With hybrid DFT (HSE06), we obtain for the (110) surface of Sr2SnO4 in Cmce (5.2 Å film) a calculated lowest direct band-gap energy E_dir of 3.667 eV. Measurements on bulk Sr2SnO4 (Cmce) find an optical gap of 4.6 eV (roughly, at an unstated temperature, by optical absorption). With DFT-LDA, we obtain for a (001) thin film of ZrIr₄Sn₆ (thickness t ≈ 10 Å (ordered-cell indices), Pb substitution at the outermost Sn sites) a work function φ of 4.22 eV. With SCAN+rVV10, we obtain for the (10-10) face of Hf₆PtSe₂ in P-62m (t_film = 19.2 Å) a density of electronic states g(E) within roughly 0.2 eV on either side of the Fermi level of 0.634 states/eV per atom. Calculations on the V(Sb)⁰ defect in In₃Al₃As₄Sb₂ in C222 (supercell of 24 atoms) with DFT (PBEsol) yield a mean outward relaxation of the nearest neighbours around the defect of -0.195 Å and a greatest distance moved by any host atom of 0.605 Å. With hybrid DFT (HSE06), we obtain for La2Pt3Al4Sn in P-4m2 a density of electronic states g(E) within roughly 0.4 eV on either side of the Fermi level of 0.480 states/eV per atom. Calculations on Sn₂HfF₈ in C2/m with hybrid DFT (HSE06) (remark: doubtful) yield an average electron effective mass of 1.02 m0. Calculations on La₅Ir₂Zn₅ in C2/m with HSE12s yield a density of electronic states g(E) within roughly 0.4 eV on either side of the Fermi level of 0.714 states/eV per atom. With DFT (r2SCAN), we obtain for the (101) face of Ir₄CoAl₅ in P4/mmm (t_film = 11.6 Å) (remark: doubtful) an E_surf of 3.04 J/m2. With DFT (PBEsol), we obtain for the Pd(Co) defect in Co₂ZrSi₂ in I4/mmm (1-in-10 replacement) a substitutional energy of 0.36 eV. With optB88-vdW, we obtain for the V(P)⁰ defect (6-fold site) in ScNi₆P₄ in P-6m2 (33-atom supercell, referenced to the pure elements) (remark: doubtful: it includes the strain energy of another functional's geometry) a formation energy of 1.26 eV. With PBEsol+DMFT, we obtain for CoGa2 in Fm-3m a maximum long-time d-shell magnetic moment in the paramagnetic phase of 0.167 μ_B, a largest instantaneous d-shell magnetic moment of 1.358 μ_B and a mass enhancement factor of 1.324. With MACE-MPA-0 (machine-learned potential), we obtain for a neutral H interstitial in PdF5 in C2/c (36-atom cell, Pd-rich) (remark: doubtful: it includes the strain energy of another functional's geometry) a formation energy of -3.03 eV. Calculations on the (100) surface of VOF in P41212 (9.2 Å film) with DFT (r2SCAN) yield an E_surf of 1.13 J/m2. Calculations on B substituting for Sn in cubic BaSnO3 in Pm-3m (1 in 8) with MACE-MPA-0 (machine-learned potential) yield a substitutional energy of 0.98 eV. With DFT (PBEsol), we obtain for the (110) surface of Ag3CuAl2 in P4mm (8.6 Å film) a work function φ of 4.53 eV. With DFT (r2SCAN), we obtain for the Te(Nb) defect in Ba₂LaNbO₆ in C2/m (1-in-4 replacement) an a-axis lattice constant of 10.56 Å, a lattice parameter b of 6.110 Å, a lattice parameter c of 6.187 Å, an average distance from the dopant site to its 6 nearest neighbors of 2.063 Å and a lattice volume change on a per-atom basis of 0.846 %. With DFT (r2SCAN), we obtain for the V(Ga)⁰ defect (5-fold site) in La₂Pt₄ZnGa₃ in P-4m2 (supercell of 30 atoms) a density of electronic states g(E) within roughly 0.4 eV on either side of the Fermi level of 0.600 states/eV per atom. Calculations on Sc₂InS₄ in I4₁/amd with DFT (r2SCAN) yield a density of electronic states g(E) within roughly 0.4 eV on either side of the Fermi level of 0.397 states/eV per atom. Calculations on the (10-10) surface of Mg5In in R32 (9.5 Å film) with DFT (PBEsol) yield a density of electronic states g(E) within roughly 0.2 eV on either side of the Fermi level of 0.449 states/eV per atom. With EAM (force field), we obtain for the (101) face of Ta₂Pt in I4/mcm (t_film = 12.0 Å) an E_surf of 2.04 J/m2. With hybrid DFT (HSE06), we obtain for the (001) face of Sc₃Ag₂Ga₄ in C2/m (t_film = 7.3 Å) a density of electronic states g(E) within roughly 0.2 eV on either side of the Fermi level of 0.543 states/eV per atom. Calculations on the V(Pd)⁰ defect (site 2 of 3) in Mg₄NbPd₅ in P4/mmm (40-atom supercell, referenced to the pure elements) with DFT (PBEsol) yield a formation energy of 2.50 eV. With sX-LDA, we obtain for Sr₃Ca₂Sb₃ in P6₃/mcm a density of electronic states g(E) within roughly 0.4 eV on either side of the Fermi level of 0.302 states/eV per atom. Calculations on the (010) face of PbSnSSe in P2₁/m (t_film = 4.2 Å) with DFT (PBEsol) yield an E_surf of 0.23 J/m2. Calculations on the (110) face of PtGaGe in F-43m (t_film = 4.2 Å) with hybrid DFT (HSE06) yield a work function φ of 4.62 eV. Calculations on the Ni(Zn) defect in CaZn in R-3m (1-in-14 replacement) with DFT (r2SCAN) yield a substitutional energy of 0.28 eV. Calculations on In₂Ga₂P₃As in P3m1 with DD-RSH-CAM yield a calculated largest eigenvalue gap in the neighborhood of the Fermi level of 0.977 eV and a calculated E_gap (HOMO-LUMO) of 0.977 eV. Calculations on the Mn(Si) defect in Fe₅B₂Si in I4/mcm (1-in-4 replacement) with hybrid DFT (HSE06) yield a density of electronic states g(E) within roughly 0.4 eV on either side of the Fermi level of 0.267 states/eV per atom, a spin polarization near the Fermi level of -21.17 %, a total magnetization of the cell of 56.55 μ_B and a largest on-site spin moment of 3.710 μ_B. Calculations on the (010) face of Sr₅Ca₂ in C2/m (t_film = 8.7 Å) with rev-vdW-DF2 yield a work function φ of 2.46 eV. With DFT (r2SCAN), we obtain for the Ga(Hg) defect (next to 4 Se) in Hg₃Zn₅SSe₇ in Pm (1-in-6 replacement) an a-axis lattice constant of 8.241 Å, a lattice parameter b of 4.097 Å, a lattice parameter c of 12.37 Å, an average distance from the dopant site to its 4 nearest neighbors of 2.467 Å and a lattice volume change on a per-atom basis of -0.256 %. With DFT (r2SCAN), we obtain for the V(Ag)⁰ defect in AgZn₂GaO₄ in I-42m (supercell of 32 atoms) a mean outward relaxation of the nearest neighbours around the defect of -0.048 Å and a greatest distance moved by any host atom of 0.079 Å. With TM, we obtain for the (0001) surface of SnGe in P63/mmc (21.2 Å film, hydrogen-capped) a density of electronic states g(E) within roughly 0.2 eV on either side of the Fermi level of 0.022 states/eV per atom.